Simulation summary

We ran HSE06 on PbHgS2 [P3m1] and found that its calculated smallest valence-to-conduction band gap at the same k-point is 1.437 eV.
When InGa4Sb5 [Imm2] (at the lattice parameters of InAl4Sb5) is calculated with r2SCAN (remark: doubtful: the gap is so narrow that the bands may be crossed or inverted), the calculated smallest valence-to-conduction band gap at the same k-point is 0.126 eV.
When La2AgAuO4 [P-1] (uniaxial strain ∥ [010]: -1%) is calculated with DD-r²SCANH, the calculated smallest valence-to-conduction band gap at the same k-point is 3.336 eV.
When La2STeH2 [P-3m1] (uniaxial strain ∥ [1-100]: +3%) is calculated with evGW0@r²SCAN, the calculated smallest valence-to-conduction band gap at the same k-point is 3.082 eV.
We ran HSE06 on In2Al4As3P3 [P3m1] and found that its calculated smallest valence-to-conduction band gap at the same k-point is 1.873 eV and its orientationally averaged effective hole mass (harmonic average) is 0.296 mₑ.
When In4Ga2P3As3 [P-4m2] is calculated with HSE06, the calculated smallest valence-to-conduction band gap at the same k-point is 1.078 eV.
We ran PBEsol+D3(BJ) on C6H4S4 [P2_1/c] (P = 3 GPa) and found that its calculated smallest valence-to-conduction band gap at the same k-point is 0.877 eV.
We ran mBEEF on Hf5S6Te4 [P3m1] (+1.5% biaxial strain in the (0001) plane) (remark: doubtful: the gap is so narrow that the bands may be crossed or inverted) and found that its calculated smallest valence-to-conduction band gap at the same k-point is 0.402 eV.
We ran PBEsol on CdZnSSe [Pmm2] and found that its calculated smallest valence-to-conduction band gap at the same k-point is 0.891 eV. In the lab, Cd0.5Zn0.5S0.5Se0.5 (wurtzite, P63mc) shows a band gap of 2.43 eV (film, 300 K, optical transmission).
We ran PBEsol on Rb2Pt4SeS5 [Cm] and found that its calculated smallest valence-to-conduction band gap at the same k-point is 1.172 eV.
When In4SnSb2Se [I-42m] is calculated with HSE06, the calculated smallest valence-to-conduction band gap at the same k-point is 0.189 eV.
When MgCdZn4S6 [Cm] is calculated with LC-ωPBE, the calculated smallest valence-to-conduction band gap at the same k-point is 8.271 eV.
When Hg2GeTe4 [I-4] (-3% (100) biaxial strain) is calculated with HSE06, the calculated smallest valence-to-conduction band gap at the same k-point is 0.709 eV, the total energy per atom referenced to zero strain is 7.584 meV atom⁻¹ and the average in-plane stress (tensile positive) is -1.260 GPa. Experiment gives unstrained Hg2GeTe4 (I-4) a band gap of 0.4 eV (polycrystal, Goldsmid-Sharp estimate from the measured Seebeck maximum).
We ran HSE06 on β-Ga2Se3 [Cc] (+2% strain along the [001] axis, no transverse cell relaxation) and found that its calculated smallest valence-to-conduction band gap at the same k-point is 2.088 eV. In the lab, unstrained Ga2Se3 (β, Cc) shows a band gap of 1.98 eV (300 K, electrical).
We ran HISS on SnZnSeTe [R3m] and found that its calculated smallest valence-to-conduction band gap at the same k-point is 0.812 eV.
We ran PBEsol on Na3Cu3P2S8 [P1] and found that its calculated smallest valence-to-conduction band gap at the same k-point is 1.898 eV.
When zinc-blende MgSe (-1.5% (001) biaxial strain) is calculated with DSH, the calculated smallest valence-to-conduction band gap at the same k-point is 4.509 eV and the median of the energy distribution of optical transitions is 8.182 eV. In experiments on unstrained MgSe (zinc blende, F-43m), the band gap is 4.05 eV (300 K).
When BaCaAl2O5 [Cm] (at the lattice parameters of SrCaAl2O5) is calculated with HSE06, the calculated smallest valence-to-conduction band gap at the same k-point is 4.282 eV and the median of the energy distribution of optical transitions is 11.46 eV.
When langasite-type La3Ga5SnO14 (-3% (0001) biaxial strain) is calculated with r2SCAN, the calculated smallest valence-to-conduction band gap at the same k-point is 4.212 eV. When unstrained La3Ga5SnO14 (P321) is measured, the band gap is 4.6 eV (UV-vis absorption edge).
When BaLaAgSe3 [P2_1/m] is calculated with PBEsol, the calculated smallest valence-to-conduction band gap at the same k-point is 1.031 eV.
We ran PBEsol+D3(BJ) on monoclinic Cu2GeS3 [Cc] (-3% (100) biaxial strain) and found that its calculated smallest valence-to-conduction band gap at the same k-point is 0.400 eV. As measured, unstrained Cu2GeS3 (Cc) has a band gap of 1.59 eV (exciton photoluminescence).
When rhombohedral KNbO3 [R3m] (-4.5% biaxial strain in the (11-20) plane, other dimensions held) is calculated with r2SCAN, the calculated smallest valence-to-conduction band gap at the same k-point is 3.193 eV.
We ran HSE06 on BeCu2GeS4 [I-4] (-1% biaxial strain in the (001) plane) and found that its calculated smallest valence-to-conduction band gap at the same k-point is 2.571 eV, its median of the energy distribution of optical transitions is 7.064 eV, its total energy per atom referenced to zero strain is 1.321 meV atom⁻¹ and its average in-plane stress (tensile positive) is -1.191 GPa.
When HfSn2S2Se4 [P3m1] is calculated with HSE06+D3(BJ), the calculated smallest valence-to-conduction band gap at the same k-point is 1.723 eV.